Computed values

AuCu2Sn3 (Cm) (-0.75% biaxial strain in the (001) plane) was studied in MACE-MPA-0 (machine-learned potential), where its mean atomic volume equals 20.8 Å³/atom.
Within DFT-PBE, rocksalt SnSb is found to have a mean atomic volume of 29.5 Å³/atom. In experiments on it, the volume is 28.79 Å³/atom (diffraction).